Calculated properties

Q: What does r²SCANh give for the indium aluminum sulfide InAlS₃ [R3̄]?
A: The total magnetic moment per atom is 0.00 μ_B/atom.

Q: What does r²SCAN+rVV10 give for the cesium tin iodide CsSnI₃ [Pnma]?
A: The bulk modulus B0 is 18 GPa.

Task: estimate the PBE result for the vanadium sulfide VS [P6₃/mmc].
Answer: shear modulus of elasticity 118.4 GPa and Young's modulus E 287 GPa

Task: estimate the r2SCAN result for the tantalum vanadium nickel boride TaVNi₂B₆ [Amm2].
Answer: mean atomic volume 8.8 Å³/atom

Task: estimate the r2SCAN result for Mn3Ru3GeAs2 [P-62m].
Answer: total magnetic moment per atom 1.47 μ_B/atom

Task: estimate the r2SCAN result for UWO6 [R-3].
Answer: calculated minimum direct energy gap 2.13 eV

Task: estimate the r2SCAN result for C40 Si₂V [P6₄22].
Answer: enthalpy of formation -0.47 eV per atom
When it is measured, the formation enthalpy is -30 kcal/mol (298 K).

Task: estimate the r²SCAN+U result for the vanadium oxide V₇O₁₂ [P1̄].
Answer: calculated Eg 0.31 eV

Q: What does PBE give for B33 HfPt?
A: The enthalpy of formation is -1.12 eV per atom.
When it is measured, the formation enthalpy is -226 kJ/mol (experimental value quoted from Gachon et al.).

Task: estimate the PBE result for TiMo₈Pt intermetallic [P4mm].
Answer: bulk modulus B0 239 GPa

Task: estimate the r2SCAN result for Lu₂Os₃Be intermetallic [P6₃/mmc].
Answer: total magnetic moment per atom 0.00 μ_B/atom

Task: estimate the r2SCAN result for Li₂Ca intermetallic [P6₃/mmc].
Answer: enthalpy of formation 0.06 eV per atom

Q: What does r2SCAN give for the sodium gallium aluminum telluride Na₂GaAlTe₄ [I4̄2m]?
A: The ρ_calc is 4.63 g/cc, the E_hull (compound itself excluded from the hull) is 13 meV atom⁻¹ and the E_coh per atom is 2.98 eV per atom.

Task: estimate the PBE result for 27R-CSi.
Answer: calculated minimum direct energy gap 3.53 eV
Experimentally, CSi (3C, F-43m) has a smallest direct gap of 6.0 eV (298 K).

Task: estimate the r2SCAN result for La₃Ni₂Sn₇ intermetallic [Cmmm].
Answer: bulk modulus B0 75 GPa

Q: What does r2SCAN give for the potassium sodium aluminum arsenide K₂NaAlAs₂ [Ibam]?
A: The calculated Eg is 1.65 eV.